According to r²SCAN, Cu₃In₂ (space group P-3m1) has a density of states N(E) averaged over approximately EF ± 0.2 eV of 0.235 states/eV per atom.

According to PBEsol, Sc2InGaO6 (space group R3) (R3 order with 67% unlike pairs) has a formation energy per atom of -2.6 eV per atom.

At the LDA level, FeCo₃B₄ (space group Pmm2) shows a net spin moment of 0.0 μB per atom.

At the B3PW91 level, CCl₃F₃Ge (space group C2/m) shows a calculated smallest direct gap of 6.746 eV.

According to LDA, C₁₄H₂₂Cl₂Cu₂N₄O₂ (space group P-1) (at 2 GPa) has a calculated smallest direct gap of 0.859 eV.

Experiment gives HgS (F-43m) a volume of 25.05 Å³/atom (diffraction). At the r²SCAN level, zinc-blende HgS shows an average volume per atom of 26 Å³/atom.

According to r2SCAN+D3(BJ), Sn₄S₄SeTe₃ (space group P3m1) (+1% biaxial strain in the (0001) plane) has a strain along the (0001) plane normal of -0.933 %.

Measurements on C28H10F8S4 (P21/c) find a volume of 11.56 Å³/atom (153 K, diffraction). At the HSE06+D3 level, C28H10F8S4 (space group P21/c) shows an average volume per atom of 12 Å³/atom.

According to HSE06, AuGa (space group Pnma) (remark: doubtful: it relaxed to a cell whose proportions differ from the given one's by over 8%) has a density of states N(E) averaged over approximately EF ± 0.2 eV of 0.253 states/eV per atom.

According to r²SCAN, In2Al5As4P3 (space group R3m) (at 1 GPa) has an average electron effective mass of 0.35 mₑ.

According to r²SCAN, ZrGeO4 (space group P21/c) has an average distance from the Zr site to its 6 nearest neighbors of 2.095 Å.

According to optPBE-vdW, LuNi₂ (space group Fd-3m) (on the lattice of ScNi2) has a density of states N(E) averaged over approximately EF ± 0.2 eV of 0.567 states/eV per atom and a largest on-site spin moment of 0.000 μB.

In experiments on HgI (I4/mmm), the band gap is 2.37 eV (at 300 K, by optical absorption, on a single crystal). According to r2SCAN+D4, HgI (space group F-43m) (at 0.5 GPa) has a calculated energy band gap of 0.0 eV.

According to PBEsol+D3(BJ), CdSr₂O₃ (space group C2/m) (remark: doubtful: it includes the strain energy of another functional's geometry) has a configurational energy (Immm ordering taken as zero) of 4.813 meV/atom.

At the r²SCAN level, Ni₅AuIn₂ (space group I4/mmm) shows a net spin moment of 0.1 μB per atom.

According to HSE06, CoPt3Ni4 (space group Imm2) (+2% biaxial strain in the (100) plane, other dimensions held) has a density of states N(E) averaged over approximately EF ± 0.2 eV of 0.330 states/eV per atom, a spin polarization around the Fermi energy of -32.83 % and a largest on-site spin moment of 2.418 μB.

According to r2SCAN+rVV10, Hf₃TiSe₇Te (space group P3m1) has an average volume per atom of 25 Å³/atom.

According to MS-PBEl, Cd4ZnSeTe4 (space group Cm) has a harmonic mean of the directional hole effective masses of 0.193 mₑ.

According to HSE12, GaAlO₃ (space group Cmc2₁) has a lowest photon energy hν with α ≥ 10 μm⁻¹ of 6.391 eV, a reflectivity at 589 nm of 7.560 %, an index of refraction at 589 nm of 1.758, an optical constant k at λ = 589 nm of 0.000, an index of refraction at 193 nm of 2.049 and an optical constant k at λ = 193 nm of 0.160.

According to LDA, Co2Sn3 (space group P-4c2) (remark: doubtful) has a net spin moment of 0.2 μB per atom.

At the SCAN level, ZrTiSi2 (space group Pmm2) shows a density of states N(E) averaged over approximately EF ± 0.4 eV of 0.509 states/eV per atom.

At the TASK level, ScSb3Se4TeS (space group Pm) (at 4.5 GPa) shows a calculated energy band gap of 0.5 eV.

According to PET-MAD-S 1.6 (machine-learned potential), CaAl₂S₄ (space group I4/m) has a C44 of 16.12 GPa, a Poisson's ratio (Voigt–Reuss–Hill average) of 0.210, a polycrystalline longitudinal sound velocity of 4.974 km/s, a shear sound speed (polycrystalline) of 3.013 km/s and a θD from elastic constants of 345.1 K.

At the HSE06 level, Ti₂Co₅NiAl₄ (space group I4/mmm) (+0.5% uniaxial strain along [001]) shows an average volume per atom of 12 Å³/atom.